First-principles data

- orthorhombic Mg2Cd2S3Se (Amm2): SCAN+rVV10 calculated VBM–CBM gap 2.06 eV
- tetragonal Ba2Cu2CoO2Se2 (I4/mmm): SevenNet-l3i5 (machine-learned potential) Hill shear modulus 24.42 GPa, isotropic Young's modulus in the Voigt–Reuss–Hill (VRH) scheme 64.80 GPa, C11 96.08 GPa, C12 46.59 GPa, C13 48.99 GPa, C33 81.39 GPa
- YbNi2Ge2 (I4/mmm), +1.5% uniaxial strain along [001]: DFT (r2SCAN) density of states N(E) averaged over approximately EF ± 0.2 eV 0.605 states/eV per atom, elastic strain energy 1.265 meV atom⁻¹, axial stress under uniaxial loading (tensile positive) 1.655 GPa
- cubic BeHg3S4 (P-43m), external pressure of 2 GPa: hybrid DFT (HSE06) electron effective mass m* 0.15 m0
- tetragonal Co4Pt5In (P4/mmm): PET-OMat-S (machine-learned potential) atomic volume 14.4 Å³ per atom
- trigonal V2IrNi2Si4 (P3m1), ε_[0001] = +2%, uniaxial: rMS-RPBEl net magnetization 0.19 μ_B/atom
- rhombohedral MoAlO2 (R-3m), external pressure of 8 GPa: hybrid DFT (HSE06) calculated VBM–CBM gap 0.00 eV
- monoclinic C2H4N4 (Cc): r²SCAN+D3(BJ) (remark: doubtful) directionally averaged hole effective mass (harmonic mean) 6.664 m0
- orthorhombic Co6CuAg (Pmm2): r²SCAN+rVV10 net magnetization 1.42 μ_B/atom
- monoclinic Mg2SnZnO4 (P2/m): BLYP+D3 electron effective mass m* 0.68 m0
- alpha-nitrogen (Pa-3), external pressure of 8 GPa: DFT (LDA) calculated minimum direct band gap 6.165 eV; vs measured: N2 (Pa-3): optical gap = 8.5 eV (film, 6 K, VUV absorption)
- rhombohedral ordered Hf0.25Ti0.75O2 (R-3m): MACE-MPA-0 (machine-learned potential) ΔEf -3.11 eV atom⁻¹
- SrPd6Bi (Cmmm): DFT (r2SCAN) (remark: doubtful: it includes the strain energy of another functional's geometry) ΔEf -0.32 eV atom⁻¹
- monoclinic ZrSnS2Se2 (Cm), under biaxial strain of -1.5% in the (010) plane: DFT (r2SCAN) maximum distance from Sn to its first-shell neighbors 2.712 Å, lattice strain Δd/d0 of the (010) planes 0.927 %
- monoclinic Hf2Zr2Se7Te (Pm), ε_[100] = +1.5%, uniaxial: BEEF-vdW atomic volume 28.7 Å³ per atom
- monoclinic Ag2CdSiS3Te (Cm): HLE17 directionally averaged hole effective mass (harmonic mean) 1.002 m0
- tetragonal W2CoPt9 (P4/mmm): DFT-PBEsol ΔEf -0.13 eV atom⁻¹
- tetragonal MgCd2Hg2Te5 (I-4m2), ε_[001] = +2%, uniaxial: hybrid DFT (HSE06) calculated VBM–CBM gap 0.96 eV
- Nb2Ge3 (C2/m): DFT (r2SCAN) density of states N(E) averaged over approximately EF ± 0.2 eV 0.299 states/eV per atom
- tetragonal MoZrCN (P4mm): DFT (r2SCAN) atomic volume 11.5 Å³ per atom
- cubic K3SF (Pm-3m): HSE06@PBE calculated minimum direct band gap 3.491 eV
- monoclinic W3Ta2NbAl2 (Pm): AM05 density of states N(E) averaged over approximately EF ± 0.2 eV 0.917 states/eV per atom
- tetragonal La2Rh4CuBi3 (P-4m2): DFT-PBEsol density of states N(E) averaged over approximately EF ± 0.2 eV 0.577 states/eV per atom, Hill shear modulus 22.09 GPa, isotropic Young's modulus in the Voigt–Reuss–Hill (VRH) scheme 62.30 GPa, C11 145.8 GPa, C12 81.99 GPa, C13 114.0 GPa
- monoclinic C7H10O5 (P21), external pressure of 1.5 GPa: DD-r²SCANH calculated VBM–CBM gap 8.85 eV